Q: What does GFN1-xTB (tight binding) give for rock salt GeC (space group #225) (under biaxial strain of -1.5% in the (001) plane)?
A: The electronic DOS in a window of about ±0.2 eV centered on the Fermi energy is 0.466 states/eV per atom, the mean Fermi speed is 5.360 10⁵ m/s, the strain energy is 4.571 meV/atom and the average in-plane stress (tensile positive) is -5.268 GPa.

Q: What does GGA-PBE give for Na2TlIn (space group #216)?
A: The bulk modulus K is 20 GPa.

Task: estimate the GFN1-xTB (tight binding) result for Si5Ge7 (space group Cm) (at 3 GPa).
Answer: mean atomic volume 22.4 Å3/atom

Task: estimate the r²SCAN result for SrCaRu2O6 (space group Imm2) (+1% uniaxial strain along [100]).
Answer: electronic DOS in a window of about ±0.2 eV centered on the Fermi energy 0.276 states/eV per atom, spin polarization near the Fermi level -99.70 % and maximum site-projected spin moment 1.455 Bohr magnetons

Task: estimate the GGA-PBEsol result for FeO (space group Fm-3m) (+2.4% biaxial strain in the (111) plane, other dimensions held).
Answer: net magnetization 2.00 μB/atom

Task: estimate the LDA result for K (space group #225).
Answer: mean atomic volume 64.1 Å3/atom
In the lab, K (Im-3m) shows a volume of 75.62 Å³/atom (diffraction).

Q: What does rSCAN give for SnGe3S4 (space group #6)?
A: The effective mass of electrons is 0.25 m_e.

Q: What does LDA give for a sheet of MoS3 (+0.5% biaxial strain in its plane)?
A: The E_vac − E_CBM is 5.74 eV.

Task: estimate the PBE+D3(BJ) result for V2Pt3SSe9 (space group #156) (+2.25% shear deformation between [0001] and [1-100]).
Answer: electronic DOS in a window of about ±0.4 eV centered on the Fermi energy 0.476 states/eV per atom, spin polarization near the Fermi level 63.72 %, maximum site-projected spin moment 1.455 Bohr magnetons, strain energy 0.803 meV/atom and shear stress component 0.566 GPa

Task: estimate the r²SCAN result for YGa2 (space group #191) (under uniaxial strain of -1.5% in the [0001] direction) (remark: doubtful: two programs disagree under PBEsol).
Answer: uniaxial stress σ (positive in tension) -1.840 GPa

Q: What does PET-OMat-S (machine-learned potential) give for Na2TaNbAs4 (space group C2/m) (remark: doubtful: it relaxed to a cell whose proportions differ from the given one's by over 8%; without LO-TO splitting)?
A: The top zone-centre optical mode is 245 cm⁻¹.

Task: estimate the GGA-PBE result for hexagonal LaCl3 (space group P63/m).
Answer: calculated band gap Eg 3.76 eV
In experiments on LaCl3 (P63/m), the band gap is 7.0 eV.

Task: estimate the GGA-PBEsol result for a free-standing 2D crystal of Mg2SnBr6 (biaxial strain ε∥ = +0.8%).
Answer: E_vac − E_CBM 3.44 eV

Q: What does GGA-PBE give for Ba2SnPbO6 (space group #225) (under biaxial strain of -2% in the (001) plane)?
A: The mean atomic volume is 15.1 Å3/atom.

Q: What does r²SCAN give for Ni4SiGe3 (space group #6)?
A: The electronic DOS in a window of about ±0.2 eV centered on the Fermi energy is 0.279 states/eV per atom.

Q: What does LDA give for NaLaTi2O6 (space group #25) (external pressure of 5 GPa)?
A: The unit-cell parameter a is 3.788 Å, the unit-cell edge length b is 7.682 Å, the c-axis length is 3.788 Å, the density is 5.328 g/cm³, the mean nearest-neighbour (NN) spacing is 2.044 Å and the shortest O–X distance (X in the first shell) is 1.848 Å.